Calculated properties

Crystal, Space group, Case, experiment, Theory, Remark, Heat of formation [eV per atom]
Cd2 Hg1 S4 Zn1, P3m1, "P3m1 ordering, 10% unlike pairs", -, PET-OMAD-S+D3(BJ) (machine-learned potential), -, -0.59
B2 Fe1 Pt1, Amm2, -, -, DFT (PBEsol), -, -0.15
Ga1 In1 O6 Y2, P-6m2, -, -, DFT (PBE), -, -2.60
C12 Li1 Zn1, P6/mmm, -, -, DFT (PBEsol), doubtful: it includes the strain energy of another functional's geometry, 0.23
Cr2 Se3, R-3, -, "Cr2 Se3 (γ): formation enthalpy = -246.7 kJ/mol (298.15 K, from Gibbs energy at 453 K and calorimetric entropies, electrochemical cell)", DFT (r2SCAN), doubtful: it includes the strain energy of another functional's geometry, -0.74
Ga1 In1 P2, P3m1, -, -, PET-OMAD-S (machine-learned potential), -, -0.27
B4 Ta3 Ti1, Pm-3m, -, -, PBE+rVV10L, doubtful: it includes the strain energy of another functional's geometry, -0.62
Ge1 Sn1, Imm2, -, -, rSCAN, -, 0.06
Al4 As3 N1, Cmmm, -, -, PET-OMAD-S (machine-learned potential), -, -0.19
Al2 As1 P1, P3m1, -, -, DFT (PBEsol), -, -0.49
B13 Ge2, R-3m, -, -, RPBE, -, 0.33
As1 Ga1 In2 P2, Imm2, -, -, DFT (PBEsol), -, -0.25
C1 N4 Nb3 Ta2, P3m1, -, -, DFT (PBE), -, -1.00
Nb1 P2 Ta1, Imm2, -, -, rVV10, -, -0.88
O3 Sc1 Y1, R3c, -, -, DFT (PBEsol), -, -3.65
Sc2Ge2O5, P-3m1, -, -, rev-vdW-DF2, -, -2.34
CoFe, Imma, -, -, DFT (PBE), doubtful: it includes the strain energy of another functional's geometry, -0.05
rhombohedral KNbO3, R3m, -, "KNbO3 (orthorhombic perovskite, Amm2): formation enthalpy = -1336 kJ/mol, or -2.769 eV/atom (powder, 298 K, oxide melt solution calorimetry with thermochemical cycle)", DFT (PBEsol), -, -2.65
O6 Pb2 Ti1 Zr1, Pmm2, -, -, DFT (r2SCAN), doubtful: it includes the strain energy of another functional's geometry, -2.68
Ge5 S4 Se1, I4/mmm, -, -, DFT (LDA), -, -0.32
half-Heusler TiCoAs, F-43m, -, -, PET-OMat-S (machine-learned potential), -, -0.84
Ge3 Sn1, P-6m2, -, -, RPBE, -, 0.05
As2 I2 Nb1 Sb1, Imm2, -, -, PET-OMAD-S (machine-learned potential), -, -0.18
Al1 Ga1 P4 Sc2, P3m1, -, -, MACE-MPA-0 (machine-learned potential), -, -0.68
Gd1 Li1 O8 S2, P-4n2, -, -, PBE+U, -, -2.40
Al1 Ba2 Mn1 O5, Imma, -, -, PBE+U, -, -2.92
Hf3 N8 Nb5, Fmm2, -, -, MACE-MPA-0 (machine-learned potential), -, -1.35
Hg1 Mg1 O2, P3m1, -, -, WC, doubtful: it includes the strain energy of another functional's geometry, -1.40
BaAl2HfO6, R32, -, -, SevenNet-l3i5 (machine-learned potential), -, -2.85
Au2CdInSn, P-6m2, -, -, DFT (PBEsol), -, -0.19
C2 Hf1 Ta1, R-3m, -, -, TPSS, doubtful: it includes the strain energy of another functional's geometry, -0.96
Ba2 Cu1 Ni2 O5, Cmmm, -, -, PBE+U, -, -1.76